First-principles data

SrRh6GeAs3 in P-6m2; PBEsol+DMFT; maximum long-time d-shell magnetic moment in the paramagnetic phase: 0.063 Bohr magnetons; max. d-shell μ_inst: 1.206 Bohr magnetons
ordered RhZn2Ge0.5Si0.5 in P-6m2; r2SCAN; lattice parameter a: 4.082 Å; cell parameter along the c axis: 8.202 Å
ScV2B6 in P6/mmm, zirconium-for-vanadium substitution (Zr_V), site fraction 1/12; r2SCAN; substitution energy: -0.34 eV
Mg3Hf2TiN6, (100)-oriented slab, ~13 Å thick, indexed on the ordered crystal's axes, outermost Mg replaced by Ca; PBEsol; E_vac − E_CBM: 2.08 eV
TiNbMo2(110) in Fm-3m, thickness t = 6.7 Å; r2SCAN; γ_surf: 2.52 J/m2
Sr2CdAs2 in Cmc21, neutral arsenic vacancy (V_As) (8-fold site), simulation box of 30 atoms; r2SCAN; total magnetization of the cell: 1 Bohr magnetons; max. atomic spin moment ms: 0.107 Bohr magnetons
LaRuGe3 in I4mm; N12; near-Fermi-level density of states (DOS, window half-width ≈ 0.4 eV): 0.426 states/eV per atom
OsSi2 in Cmce, Ru substituting for Os (site 2 of 2), 1 in 8; PET-OMat-S (machine-learned potential); substitution energy: -0.22 eV
KGaPH in P3m1, arsenic-for-phosphorus substitution (As_P), site fraction 1/9; r2SCANh; calculated largest gap near EF: 2.774 eV; calculated E_gap (HOMO-LUMO): 2.774 eV
SrPtZn(10-10) in P-62m, thickness t = 18.8 Å; r2SCAN+SOC; calculated band gap: 0.00 eV
W2TiMoSe8 in Pmm2, neutral Se interstitial, 24-atom cell; r2SCAN (remark: doubtful: the cells may differ in a second way, such as a distortion that only some of them made, so their differences needn't come from the stated change); near-Fermi-level density of states (DOS, window half-width ≈ 0.4 eV): 0.332 states/eV per atom
zirconium(IV) nitride in R-3m; HSE06; V/N: 12.2 Å^3/atom [experiment: Zr3N4 (I-43d): volume 10.94 Å³/atom (diffraction)]
HfAg4Au4 in Cm; MACE-MPA-0 (machine-learned potential); compression modulus: 102 GPa
HfPd2In, (110) film, about 10 Å thick; r2SCAN; E_vac − EF: 4.24 eV
Ba3Sc2ZrO9 in P-3m1; HSE06; near-Fermi-level density of states (DOS, window half-width ≈ 0.4 eV): 0.592 states/eV per atom
MnGeCl4 in C2/m, 2D sheet, 1 monolayer; LDA; cleaving energy: 0.22 J/m2
Pd2Ni2Zn3(001) in R-3m, thickness t = 12.0 Å; MACE-MPA-0 (machine-learned potential); γ_surf: 1.56 J/m2
antimony sulfoiodide in C2/m, nitrogen-for-sulfur substitution (N_S), site fraction 1/12; r2SCAN+D3(BJ); lattice parameter a: 12.78 Å; cell parameter along the b axis: 4.022 Å; cell parameter along the c axis: 8.876 Å; doped-site bond distance d_avg, averaged over the 3 nearest neighbours: 2.089 Å; change in average atomic volume: -1.231 %
CoAl3 in P-3m1; PBEsol (remark: without LO-TO splitting); maximum zone-center phonon frequency (no LO-TO splitting): 377 cm^-1
Er3GaO in Pm-3m; r2SCAN (remark: doubtful: the average over energy may be far from the value at the Fermi level itself, and can even change the other way); near-Fermi-level density of states (DOS, window half-width ≈ 0.4 eV): 1.149 states/eV per atom
CsLuTe2 in R-3m; HSE06; V/N: 38.5 Å^3/atom
CoNi2InSb in P-6m2, neutral antimony vacancy (V_Sb), simulation box of 30 atoms; r2SCAN; average displacement of first-nearest-neighbor atoms away from the defect site: -0.287 Å; max. displacement of host atoms: 1.043 Å
Ba3Ti2S7 in I4/mmm, neutral Ba vacancy (9-fold site), 24-atom cell, from the pure elements; HSE06 (remark: doubtful: it includes the strain energy of another functional's geometry); formation enthalpy: 7.51 eV
VHf2SeS5 in Cm; HSE06 (remark: doubtful: it includes the strain energy of another functional's geometry); E_f: -1.44 eV per atom
Hf2CrN3(001) in Immm, thickness t = 13.8 Å; HSE06; E_vac − EF: 3.73 eV
Li6S2Se in I4/mmm; PBEsol; compression modulus: 40 GPa
ordered Mg0.5Zn0.5S(010) in Pnma, thickness t = 5.5 Å; HISS; E_vac − E_CBM: 3.12 eV
Ca2PdCuP2 in P-6m2, zirconium-for-calcium substitution (Zr_Ca), site fraction 1/18; r2SCAN; lattice parameter a: 4.040 Å; cell parameter along the c axis: 8.028 Å; doped-site bond distance d_avg, averaged over the 12 nearest neighbours: 2.977 Å; change in average atomic volume: -1.484 %
Ag4Al3 in R3; WC; near-Fermi-level density of states (DOS, window half-width ≈ 0.4 eV): 0.310 states/eV per atom
PdNb2S4Se2 in C2/m, Au substituting for Pd, 1 in 5; optB86b-vdW (remark: doubtful: it includes the strain energy of another functional's geometry); substitution energy: 1.00 eV
C14 Laves phase CaCd2(10-10), thickness t = 5.1 Å; r2SCAN+SOC; γ_surf: 0.73 J/m2
Zr6Ga2Al, (10-10) film, about 13 Å thick (on the ordered crystal's own axes), with In for the outermost Ga; WC; E_vac − EF: 3.56 eV